First-principles data

At the r2SCANh level, AlSbTe [Pmc2_1, no. 26] shows a volume of 35.2 Å³/atom. At the r2SCAN level, Mn2FeBe3 [P-3m1, no. 164] shows a volume of 9.8 Å³/atom. At the r2SCAN level, CsNiTe [Pnma] shows a volume of 34.0 Å³/atom. At the r2SCAN level, CeRu5Al4 [C2/m, no. 12] (spin polarisation off) shows a volume of 14.5 Å³/atom. At the r2SCAN+D4 level, Si2(NH3)NH3Cl10 [P1, no. 1] shows a volume of 21.0 Å³/atom. At the r2SCAN+U+rVV10 level, cubic perovskite BaFeO3 shows a volume of 12.3 Å³/atom. When BaFeO3 (R3m) is measured, the volume is 13.08 Å³/atom (293 K, diffraction). According to PBE, CaSn2F6 [P4_2/m, no. 84] has a volume of 28.2 Å³/atom. In experiments on CaSn2F6 (P-1), the volume is 16.73 Å³/atom (diffraction). According to r2SCAN+U, Fe3Cr2O6 [P-1, no. 2] has a volume of 10.4 Å³/atom.